First-principles data

Calculations on NaCl-type lithium bromide with GW (G₀W₀@PBE) yield a calculated energy band gap of 7.3 eV. As measured, it has a band gap of 7.6 eV (NaCl structure). With HSE06, we obtain for an isolated sheet of Sn$_2$TiS$_3$Se$_3$ (-0.5% uniaxial strain along the shortest lattice vector) a calculated energy band gap of 0.8 eV. With HSE06, we obtain for Zn$_2$MgO$_3$ (P3m1) a calculated energy band gap of 3.0 eV. When Zn2MgO3 (alloy, P63mc) is measured, the band gap is 3.99 eV (film, optical transmission). With LDA, we obtain for Al$_2$YScO$_6$ (R32) a calculated energy band gap of 4.0 eV. Calculations on Mo$_3$WS$_3$Se$_5$ (P3m1) (under biaxial strain of +2.4% in the (0001) plane) with HSE06@PBE yield a calculated energy band gap of 0.8 eV. With PBEsol, we obtain for BiNbLi$_2$O$_6$ (R3) (R3 ordering, 23% unlike pairs) a calculated energy band gap of 0.0 eV. With PBEsol, we obtain for a sheet of ZrVSe2Te2 (+1.6% biaxial strain in its plane) a calculated energy band gap of 0.0 eV. Calculations on Ge$_2$ZrTiO$_6$ (R3m) with HSE06 yield a calculated energy band gap of 3.6 eV.